Calculated properties

| Compound | Space group | Case | Method | Remark | Result | expt. |
|---|---|---|---|---|---|---|
| In4PSb3 | Amm2 | - | PW91 | doubtful: it includes the strain energy of another functional's geometry | energy of formation -0.1 eV per atom | - |
| TaVS8 | P422 | on the lattice of TaNbS8 | GGA-PBE | doubtful | density of states within about 0.2 eV of the Fermi level 0.327 states/eV per atom; largest spin moment on one atom 0.254 μB | - |
| PbSiO₃ | Pm3̄m | +4.5% shear strain between [001] and [110] | HSE | - | calculated band gap 2.8 eV | - |
| AlB₃N₂P₂ | Cm | - | TPSS | doubtful: it includes the strain energy of another functional's geometry | energy of formation -0.4 eV per atom | - |
| LaBiAl2O6 | I-42m | - | SevenNet-l3i5 (machine-learned potential) | without LO-TO splitting | top optical phonon 717 cm⁻¹ | - |
| Bi₈Te₉ | R3̄m | +2% biaxial strain in the (0001) plane | r²SCAN+D3(BJ) | - | lattice constant a 4.501 Å; lattice constant c 103.2 Å; density 7.762 g/cm³; mean distance to the nearest neighbour 3.113 Å; shortest distance from Te to its first shell of neighbours 3.079 Å; longest distance from Te to its first shell of neighbours 3.283 Å | unstrained Bi8Te9 (R-3m): a = 4.425 Å (powder XRD) |
| InNO4 | P3121 | - | MACE-MPA-0 (machine-learned potential) | - | bulk modulus 103 GPa | - |
| 3R graphite (C) | - | +0.75% biaxial strain in the (0001) plane | GFN1-xTB (tight binding) | without LO-TO splitting | top optical phonon 1452 cm⁻¹ | unstrained C (diamond, Fd-3m): highest zone-centre phonon = 1332 cm⁻¹ (single crystal, T2g, Raman) |
| GaScO3 | R32 | - | GGA-PBEsol | - | energy of formation -2.8 eV per atom | - |
| Al₂Ga₃N₃P₂ | R3m | - | DFT-LDA | doubtful | density of states within about 0.2 eV of the Fermi level 0.076 states/eV per atom | - |
| MoTiC₂ | P3̄m1 | - | SevenNet-0 (machine-learned potential) | - | volume 11 Å³ per atom | - |
| GeBi4Te7 | P-3m1 | at 4 GPa | DFT-LDA | - | volume 29 Å³ per atom | - |
| Zn6GaAl3O12 | Cm | - | SevenNet-l3i5 (machine-learned potential) | - | energy of formation -1.9 eV per atom | - |
| V₆CN₅ | P2/m | -1% biaxial strain in the (001) plane | r²SCAN | - | density of states within about 0.4 eV of the Fermi level 0.749 states/eV per atom; energy relative to the unstrained cell 3.483 meV/atom; mean in-plane stress, positive in tension -6.214 GPa | - |
| MnNiF₄ | Cmmm | - | vdW-DF-C09 | doubtful | hole mass (harmonic mean over directions) 2.809 m_e | - |
| antifluorite Na₂Se | Fm3̄m | - | HSE06@PBE | - | calculated band gap 2.9 eV | - |
| NiPd | P-3m1 | -1% uniaxial strain along [11-20] | CHGNet 0.3.0 (machine-learned potential) | - | energy relative to the unstrained cell 0.538 meV/atom; uniaxial stress, positive in tension -1.319 GPa | - |
| ZrTa₅CN₅ | P3m1 | - | PET-MAD-S 1.6 (machine-learned potential) | - | energy of formation -1.3 eV per atom | - |
| Nb₃VSe₄Te₄ | P3m1 | - | GGA-PBE | - | net moment 0.1 μB per atom | - |
| BiNbZr₂H₆ | Amm2 | at 1.5 GPa | optB88-vdW | - | density of states within about 0.2 eV of the Fermi level 0.405 states/eV per atom | - |
| HgZn₃S₂Te₂ | P3m1 | - | DFT-LDA | doubtful: it includes the strain energy of another functional's geometry | energy of formation -0.4 eV per atom | - |
| LaBN₂ | P1̄ | +3% biaxial strain in the (010) plane | GGA-PBE | - | calculated band gap 2.0 eV | - |
| ZrSi₇C₅Ge₃ | Pm | - | LAK | - | density of states within about 0.4 eV of the Fermi level 0.099 states/eV per atom | - |
| A15 Cr3Pt | Pm-3n | started as P42/mmc | AM05 | - | density of states within about 0.2 eV of the Fermi level 1.500 states/eV per atom; energy relative to the Pm-3n structure 0.000 meV/atom | - |